Computed values

- Ta2W2CN3 (#25): OFR2 (remark: doubtful: it includes the strain energy of another functional's geometry) formation enthalpy -0.67 eV atom⁻¹
- Zr3SnO8 (#71): DFT-PBEsol polycrystalline shear wave velocity 4.032 km/s, elastic Debye temperature θ_D 575.9 K
- GaAlAsSb (#26): DFT (r2SCAN) formation enthalpy -0.36 eV atom⁻¹
- TaNb5In2 (#139): DFT (r2SCAN) cell volume per atom 18.8 A^3/atom
- AsTe2 (#12), sheared by +4.5% between the [001] and [010] axes: vdW-DF3-opt1 (remark: without LO-TO splitting) maximum zone-center phonon frequency (no LO-TO splitting) 190 1/cm
- Zr2N2Se (#194), +1% biaxial strain parallel to (0001): DFT (r2SCAN) softest optical mode frequency at q = 0 (negative if unstable) 71.16 1/cm
- NaAlS2 (R-3m), on the lattice of AgAlS2: DFT-PBEsol softest optical mode frequency at q = 0 (negative if unstable) -155.5 1/cm, ⟨ε_∞⟩ 5.405, orientationally averaged refractive index in the long-wavelength limit 2.325, optical anisotropy Δn (n_e − n_o) -0.200
- Al4PAsSb2 (I-4): DFT-PBEsol formation enthalpy -0.29 eV atom⁻¹
- La2TaNbO8 (#8): DFT-PBEsol formation enthalpy -3.24 eV atom⁻¹
- Ba4P2IBr (#10): PBEsol+D3 calculated band gap 1.47 eV
- Nb2IrPt5 (#139), -2% [100] uniaxial strain: DFT-PBEsol softest optical mode frequency at q = 0 (negative if unstable) 68.62 1/cm
- Mg2Pb2SnS5 (R3m), at 3 GPa: hybrid DFT (HSE06) calculated E_g (direct) 1.136 eV
- rhombohedral MoS2, under 4 GPa pressure: optPBE-vdW (remark: without LO-TO splitting) maximum zone-center phonon frequency (no LO-TO splitting) 456 1/cm [experiment: MoS2 (P63/mmc) at ambient pressure: highest zone-centre phonon = 470 cm⁻¹ (300 K, infrared reflectivity)]
- Zr5TiSn2 (#139), sheared by +3% between the [001] and [110] axes: LAK mean density of states in a window of roughly ±0.2 eV centred on E_F 1.064 states/eV per atom, strain-induced change in total energy 5.150 meV atom⁻¹, shear stress σ_s 2.418 GPa
- MgZn2SSe2 (I-4m2), +1% biaxial strain in the (100) plane: DFT-PBEsol (remark: without LO-TO splitting) maximum zone-center phonon frequency (no LO-TO splitting) 335 1/cm
- NaGaSTe (P-3m1), on the lattice of InGaSTe: r2SCAN+D3(BJ) (remark: without LO-TO splitting) maximum zone-center phonon frequency (no LO-TO splitting) 259 1/cm
- TaIr5 (Cmmm): DFT (r2SCAN) formation enthalpy -0.45 eV atom⁻¹
- HfZr2RuN4 (#187): hybrid DFT (HSE06) formation enthalpy -0.98 eV atom⁻¹
- InAl3As2Sb2 (#160), under 6 GPa pressure: hybrid DFT (HSE06) a-axis lattice constant 4.147 Å, c-axis lattice parameter 40.72 Å, D_calc 4.839 g/cm3, mean distance to the closest neighbouring atom 2.501 Å, minimum distance from As to its nearest neighbors 2.391 Å, maximum distance from As to its first-shell neighbors 2.584 Å
- Zr6PtSi2 (#189): DFT-PBEsol (remark: without LO-TO splitting) maximum zone-center phonon frequency (no LO-TO splitting) 314 1/cm
- Sn2AuI7 (#2): hybrid DFT (HSE06) calculated band gap 1.16 eV
- LaPtAl3 (#107): hybrid DFT (HSE06) cell volume per atom 20.4 A^3/atom
- Ga3AlP2Sb2 (Amm2): DFT-PBEsol softest optical mode frequency at q = 0 (negative if unstable) 43.16 1/cm, average lattice thermal conductivity at 300 K 20.06 W/(m·K), mean phonon thermal conductivity κ_ph at 300 K, excluding phonon-isotope scattering 20.56 W/(m·K)
- stannite Cu2HgGeTe4: PET-OMat-S+D3(BJ) (machine-learned potential) Hill shear modulus 17.86 GPa, modulus of elasticity (Hill average) 48.13 GPa, C11 68.42 GPa, C12 46.45 GPa, C13 45.18 GPa, C33 62.24 GPa